First-principles data

formula, symmetry, experiment, method, volume [Å³ per atom]
Ba2LaRh4Sb3, P-4m2, -, DFT-r2SCAN, 24.1
Hf5Pd9P7, Amm2, volume 15.42 Å³/atom (diffraction), DFT-r2SCAN, 15.5
Ca6N3HCl2, P-3m1, -, DFT-r2SCAN, 17.9
C12H20N14Ni, P-1, "volume 8.87 Å³/atom (173 K, diffraction)", r2SCAN+rVV10, 8.3
LaNiAuGe2, P4/nmm, -, DFT-r2SCAN, 18.7
Pt2ZnGa4, R-3m, -, DFT-r2SCAN, 17.8
Sc5NiGa2, Pbam, -, DFT-r2SCAN, 19.6
Ba2AmOsO6, Fm-3m, -, DFT-r2SCAN, 15.2
Ta6Mo2Os, C2/m, -, DFT-r2SCAN, 16.9
Y3AuSn3, C2/m, -, DFT-r2SCAN, 25.7
PrNi2Si2, I4/mmm, volume 15.77 Å³/atom (diffraction), DFT-r2SCAN, 15.8
CsHg2VCl8, P-1, -, r2SCAN+rVV10, 28.3
Y6BiP3Se2, C2/m, -, DFT-r2SCAN, 24.6
Cs4I2O9, P63/mmc, -, DFT-r2SCAN, 21.0
NaCa2Cl5, Cmcm, -, r2SCAN+rVV10, 29.6
NbV2Ga4, I4/mmm, -, DFT-r2SCAN, 15.0
Sc2IrGa6, Cmmm, -, DFT-r2SCAN, 17.0
YZrCo6B4, Pmmm, -, DFT-r2SCAN, 10.5
Ba3Fe2TiO9, P-3m1, -, r2SCAN+U, 12.6
Ba5Sb5As2, C2/m, -, r2SCAN+rVV10, 35.3
AgGa2Al5, I4/mmm, -, DFT-r2SCAN, 16.3
Ni5Zn4In, P4/mmm, -, DFT-r2SCAN, 12.3
CoPO4, Pca21, -, r2SCAN+U, 14.9
Sr3CoNb2O9, C2/m, -, r2SCAN+U, 12.9